Within DFT (PBE), trigonal PtNi₂ in P3̄m1 is found to have a density of states within about 0.2 eV of the Fermi energy of 1.667 states/eV per atom, an average Fermi velocity of 2.732 10⁵ m/s, a spin polarization near the Fermi level of -76.16 % and a maximum site-projected spin moment of 0.759 μ_B.

Within MACE-MPA-0 (machine-learned potential), Ta4VN5 in P-6m2 (+1.6% biaxial strain in the (0001) plane, other dimensions held) is found to have a strain energy E_s of 13.25 meV per atom and an average in-plane stress (σ_xx + σ_yy)/2 (tensile > 0) of 12.33 GPa.

Within RPBE, MgSiO3 in R3c is found to have a ΔH_f of -2.33 eV atom⁻¹. In the lab, MgSiO3 (enstatite, Pbca) shows a formation enthalpy of -1549 kJ/mol (298 K).

Ba2ZrHfO6 in P4/mmm was studied in SevenNet-0+D3(BJ) (machine-learned potential), where its atomic volume equals 14.9 Å^3/atom.

Within DFT (PBEsol), cubic SrTiO₃ (-1% biaxial strain in the (111) plane) is found to have an atomic volume of 11.7 Å^3/atom. As measured, unstrained SrTiO3 (Pm-3m) has a volume of 11.91 Å³/atom (diffraction).

Within DFT (PBEsol), monoclinic ordered Hf₀.₂₅Zr₀.₇₅S₂ in Pm is found to have a ΔH_f of -1.59 eV atom⁻¹.

orthorhombic RuNbO₄ in Cmmm was studied in DFT (PBE), where its density of states within about 0.2 eV of the Fermi energy equals 0.659 states/eV per atom.

Within DFT (PBE), Pb6SnS7 in R-3 (-1% uniaxial strain along [11-20]) is found to have a strain energy E_s of 0.542 meV per atom and a uniaxial stress (tension positive) of -0.632 GPa.

orthorhombic Ni₃Ag₂CuSn₂ in Pmm2 (+3% biaxial strain in the (001) plane, other dimensions held) was studied in r2SCAN meta-GGA, where its density of states within about 0.2 eV of the Fermi energy equals 0.521 states/eV per atom, its strain energy E_s equals 20.68 meV per atom and its average in-plane stress (σ_xx + σ_yy)/2 (tensile > 0) equals 6.938 GPa.

Within r2SCAN meta-GGA, tetragonal ScCu₂ in I4/mmm is found to have a density of states within about 0.2 eV of the Fermi energy of 0.363 states/eV per atom and an average Fermi velocity of 5.305 10⁵ m/s.

Within PET-MAD-S 1.6 (machine-learned potential), tetragonal Tl₂Te₅ in I4/m is found to have an atomic volume of 36.7 Å^3/atom.

Within MACE-MPA-0 (machine-learned potential), rhombohedral Mg₂SnSiO₆ in R3 is found to have a C44 of 65.50 GPa, a Poisson's ratio ν_H in the Hill approximation of 0.269, a longitudinal sound velocity v_l (polycrystalline) of 7.567 km/s, a transverse wave speed c_T in a polycrystalline solid of 4.257 km/s and a Debye temperature (elastic) of 647.0 K.

Within HSE06 hybrid DFT, an atomically thin sheet of MgO is found to have a valence band maximum below the vacuum level of 5.99 eV.

trigonal YScGaN₃ in P3m1 was studied in DFT (PBEsol), where its computed band gap equals 0.71 eV.

Within DFT-LDA, trigonal Mn₂PCl in P3m1 (spins ferromagnetic) is found to have a total magnetic moment per atom of 1.46 μB/atom.

tetragonal H in I4/mmm (+2.4% uniaxial strain along [001]) was studied in HSE06 hybrid DFT, where its computed band gap equals 10.40 eV. As measured, unstrained H2 (solid, P63/mmc) has a band gap of 15.0 eV (solid molecular hydrogen).

tetragonal LiSi₂ in I4/mcm was studied in DFT (PBEsol), where its ρ equals 2.560 g/cc, its mean NN distance equals 2.447 angstrom, its a-axis length equals 5.982 angstrom, its length of lattice vector c equals 4.577 angstrom and its average of the 10 shortest interatomic distances from the Li site equals 2.498 angstrom.

Within SevenNet-l3i5 (machine-learned potential), cubic TiNbCo₄ in F4̄3m is found to have a ΔH_f of -0.28 eV atom⁻¹.

Within DFT-LDA, monoclinic RuCo₃Si₈ in C2/m (at 5 GPa) is found to have a density of states within about 0.4 eV of the Fermi energy of 0.414 states/eV per atom.

PtNiCu2 in C2/m (+1.5% biaxial strain in the (010) plane) was studied in EAM (force field), where its strain energy E_s equals 4.434 meV per atom and its average in-plane stress (σ_xx + σ_yy)/2 (tensile > 0) equals 3.945 GPa.

Within HSE06@PBE, tetragonal Sr₂ZrPbO₆ in P4/m (on the lattice of Sr2ZrSnO6) is found to have a computed band gap of 3.33 eV.

cubic Cu₂O in Pn3̄m was studied in r2SCAN meta-GGA, where its atomic volume equals 12.9 Å^3/atom. When it is measured, the volume is 12.97 Å³/atom (diffraction).

Within MS2, cubic LiCo₃C in Pm3̄m (spins ferromagnetic) (remark: doubtful) is found to have a ΔH_f of 0.08 eV atom⁻¹.

Within DFT (PBEsol), orthorhombic CsSrBr₃ in Pnma (+3% biaxial strain in the (001) plane) (remark: doubtful: it includes the strain energy of another functional's geometry) is found to have a strain energy E_s of 11.79 meV per atom.